DFT results

Q: What does r2SCAN give for In14O24ScY (space group R3) (spin polarization neglected)?
A: The formation energy from the elements is -2.07 eV/atom.

Q: What does HSE06 give for La2Mn3O9 (space group P-3c1)?
A: The calculated E_gap is 2.19 eV.

Task: estimate the r2SCAN result for Ti8CN2 (space group C2/m).
Answer: volume 13.6 Å³/atom

Task: estimate the a fit to the RPA's screening (on r²SCAN's bands) result for ordered PbZr0.2Ti0.8O3 (space group Cmm2).
Answer: range-separation parameter μ 1.37 Å⁻¹

Q: What does r²SCAN+rVV10 give for Cs6F8HfTe (space group Fm-3m)?
A: The net spin moment is 0.00 μB per atom.

Q: What does r²SCAN+rVV10 give for TlCu2SiSe4 (space group I-42m)?
A: The formation energy from the elements is -0.34 eV/atom.

Q: What does r2SCAN give for the (010) surface of AgSbO3 (space group Cmcm)?
A: The ionization potential (IP) is 5.03 eV.

Task: estimate the r2SCAN result for As2FeMo (space group Pnma).
Answer: largest atom-resolved magnetic moment 2.20 μB, volume magnetization μ_0M 0.00 T, abs((N_↑ − N_↓)/(N_↑ + N_↓)) at E_F 0.00 % and magnetic energy difference ΔE = E_other − E_FM (lowest-energy other order) -9 meV per magnetic atom

Task: estimate the r2SCAN result for CHfTeZr2 (space group Cmcm).
Answer: volume 18.7 Å³/atom

Q: What does HSE06 give for Ba3KO10Sn2Ta (space group P4/mmm)?
A: The calculated E_gap is 2.43 eV.

Task: estimate the r²SCAN+rVV10 result for Bi2CdS4 (space group Fd-3m).
Answer: D_calc 5.87 g/cm³, E_compound − E_competing phases 42 meV per atom and cohesive energy (E_coh) 3.18 eV/atom

Q: What does r2SCAN give for C49 Ge2Ti?
A: The volume is 16.1 Å³/atom.
When Ge2Ti (Fddd) is measured, the volume is 15.97 Å³/atom (diffraction).

Q: What does r²SCAN+rVV10 give for Cs2HgSnS4 (space group C2/c)?
A: The bulk modulus K is 26 GPa.

Q: What does r2SCAN give for As9SnTe17Zr18 (space group P3m1)?
A: The bulk modulus K is 29 GPa.

Q: What does r2SCAN give for CuNi12VZn2 (space group P4/mmm)?
A: The G is 95 GPa and the elastic modulus is 247 GPa.

Task: estimate the a learned potential, on slabs that it relaxed and DFT didn't result for tetragonal AgGaS2 (face: (0 0 1)).
Answer: mean surface energy γ of the equilibrium morphology (slabs relaxed by ML force field, not by DFT) 0.61 J/m2, percentage area of the dominant form in the equilibrium habit, from slabs optimised with a machine-learned interatomic potential and not DFT 45 %, flatness of the equilibrium crystal shape from slabs relaxed with a machine-learning potential rather than DFT 1, elongation of the Wulff construction from slabs optimized with a machine learning interatomic potential but not with DFT 1.17, Wulff shape sphericity (MLIP-relaxed slabs, no DFT relaxation) 0.93 and {001} contribution to the surface area of the equilibrium crystal shape (ECS), from slabs optimized with an ML potential rather than DFT 0.00 %

Q: What does r2SCAN give for Co3NPt (space group P6_3/mmc)?
A: The net spin moment is 1.23 μB per atom.

Q: What does r2SCAN give for the (11-22) surface plane of Bi3InZr5 (space group P6_3/mcm)?
A: The electron work function is 3.93 eV.

Q: What does r2SCAN give for Be3Ga2O18Si6 (space group P6/mcc)?
A: The bulk modulus K is 183 GPa.

Task: estimate the r2SCAN result for the (100) surface plane of BrClF8Rb2 (space group Immm).
Answer: surface energy 0.11 J/m2

Task: estimate the r2SCAN result for La2O5SSeZr2 (space group Cmcm).
Answer: volume 18.4 Å³/atom

Q: What does r²SCAN+rVV10 give for F4InO2V (space group P2/c)?
A: The formation energy from the elements is -2.71 eV/atom.

Task: estimate the r2SCAN result for the (111) surface of PtCd (space group Pmma).
Answer: electron work function 4.58 eV

Q: What does HSE06 give for NbTcTe (space group F-43m)?
A: The calculated E_gap is 0.61 eV.

Task: estimate the r2SCAN result for the (01-12) surface of Cs3BSe3 (space group R-3c).
Answer: ionisation potential from a semi-local functional 3.90 eV and semilocal EA 1.43 eV

Q: What does r2SCAN give for As2Mn (space group Pnnm)?
A: The largest atom-resolved magnetic moment is 3.26 μB, the volume magnetization μ_0M is 0.00 T, the abs((N_↑ − N_↓)/(N_↑ + N_↓)) at E_F is 0.00 % and the magnetic energy difference ΔE = E_other − E_FM (lowest-energy other order) is -33 meV per magnetic atom.

Task: estimate the r²SCAN+rVV10 result for the (4-3-11) surface plane of Be6I13K (space group R-3).
Answer: surface energy 0.24 J/m2

Q: What does r2SCAN give for Th3Ni3Sb4 (space group I-43d)?
A: The formation energy from the elements is -1.00 eV/atom.

Q: What does HSE06+D3 give for ordered Ge0.2Si0.8 (space group R3m)?
A: The net spin moment is 0.00 μB per atom.

Q: What does r²SCAN+rVV10 give for S2Se (space group C2)?
A: The calculated E_gap is 1.68 eV.

Q: What does r²SCAN+rVV10 give for the (311) surface of VTc2As (space group Fm-3m)?
A: The surface energy is 2.51 J/m2.

Task: estimate the r2SCAN result for CaMg3O4 (space group P63/mmc).
Answer: G 106 GPa and elastic modulus 258 GPa